DFT results

Cu2ScYO2S2 [P4mm] was studied in HSE06 hybrid DFT, where its calculated bandgap equals 2.60 eV. Within HISS, gold trifluoride [P6322] is found to have a calculated bandgap of 0.00 eV. Within HSE06 hybrid DFT, NaNCO [R-3] is found to have a calculated bandgap of 6.37 eV. Bi4SeTe5 [R-3m] (-1.6% uniaxial strain along [1-100]) was studied in r2SCAN meta-GGA, where its calculated bandgap equals 0.59 eV. CaMg2VO4 [Cmmm] was studied in MS2 (remark: not the ground state), where its calculated bandgap equals 0.00 eV. Within evGW@r2SCAN, BaSbO3 [R-3] (biaxial ε_∥ = -0.75%, (11-20) plane) is found to have a calculated bandgap of 1.86 eV. In experiments on unstrained BaSbO3 (breathing-distorted cubic perovskite, Fm-3m), the smallest direct gap is 2.54 eV (powder, 300 K, diffuse reflectance spectroscopy). Within BEEF-vdW, Au5Ag [Cmmm] (+1% uniaxial strain along [010], other dimensions held) is found to have a calculated bandgap of 0.00 eV. Within HSE06 hybrid DFT, LaTiZnGe2 (lanthanum titanium zinc germanide) [I-4m2] is found to have a calculated bandgap of 0.00 eV. Ga3AlO4F4 [P-6m2] was studied in HISS+SOC, where its calculated bandgap equals 6.04 eV. ordered Sn0.125Ge0.125Si0.75 [Pmm2] (at 3 GPa) was studied in ωB97X, where its calculated bandgap equals 5.09 eV. the Sr-Ag compound SrAg5 [P6/mmm] ((11-20) plane strained biaxially by +3%, remaining dimensions unchanged) was studied in SCAN+rVV10, where its calculated bandgap equals 0.00 eV. SrBi2O4 (strontium bismuth oxide) [C2/m] was studied in HSE06 hybrid DFT, where its calculated bandgap equals 2.73 eV. the Ba-Au-Zn-Ga compound BaAuZn2Ga [Imm2] was studied in HSE06 hybrid DFT, where its calculated bandgap equals 0.00 eV. Within DFT (PBEsol), CaHfN2 (calcium hafnium nitride) [R-3m] is found to have a calculated bandgap of 0.37 eV. Within HSE06 hybrid DFT, BeCd2ZnS4 (beryllium cadmium zinc sulfide) [R3m] is found to have a calculated bandgap of 2.60 eV. Sn3Ge3Se2S2Te2 [Cm] was studied in DFT-LDA (remark: doubtful: the gap is so narrow that the bands may be crossed or inverted), where its calculated bandgap equals 0.13 eV. Within TPSSh, In2Mg2I3BrCl2 [Fmmm] is found to have a calculated bandgap of 2.82 eV. Within SCAN0, Ga2TeSSe [Cc] is found to have a calculated bandgap of 3.34 eV. Within MGGAC, InBiS [C2/m] is found to have a calculated bandgap of 1.05 eV. Mg2Cd3S4Se [Imm2] was studied in DD-r2SCANH, where its calculated bandgap equals 3.33 eV. Within BEEF-vdW, Fe2P-type Pt2Ge is found to have a calculated bandgap of 0.00 eV. Within vdW-DF-cx, Ba2ZrTiN4 (barium zirconium titanium nitride) [P4mm] is found to have a calculated bandgap of 0.76 eV. Within HSE06 hybrid DFT, AgBC4N4 [P-43m] (-2% uniaxial strain along [001]) is found to have a calculated bandgap of 5.93 eV. Within HSE06 hybrid DFT, GaAl3N3P [Cm] is found to have a calculated bandgap of 1.09 eV. wolframite-type indium vanadate [P2/c] was studied in evGW0@r2SCAN, where its calculated bandgap equals 3.43 eV. Within r2SCAN+SOC, Rb6Au4BrCl [I4/mmm] (on the lattice of Cs6Au4BrCl) is found to have a calculated bandgap of 1.42 eV. Within DFT (PBEsol), Sr2Sn [Fm-3m] (on the lattice of Sr2Ge) is found to have a calculated bandgap of 0.21 eV. Within HISS, Cu3AlNi2 [P3m1] (on the lattice of Ru3AlNi2) is found to have a calculated bandgap of 0.00 eV. the La-Zn-In compound LaZn4In [Cmmm] (at the lattice parameters of LaCu4In) was studied in HSE03, where its calculated bandgap equals 0.00 eV. ordered InP0.75Sb0.25 [Pmm2] (at the lattice parameters of In4As3Sb) was studied in DFT (PBEsol), where its calculated bandgap equals 0.00 eV. ordered In0.5Al0.5N [P3m1] (biaxial ε_∥ = -0.5%, (11-20) plane) was studied in r2SCAN meta-GGA, where its calculated bandgap equals 1.40 eV. In the lab, In0.5Al0.5N (alloy, wurtzite, P63mc) shows an optical gap of 2.56 eV (film, sputtered on sapphire, degenerate n-type 10^20-10^21 cm-3, Burstein-Moss shifted). Within EV93, bct silicon [I4/mmm] (+0.75% strain applied along the [001] axis) is found to have a calculated bandgap of 0.56 eV. Experiment gives unstrained Si (phase not stated) a band gap of 1.12 eV (298 K, indirect, bulk).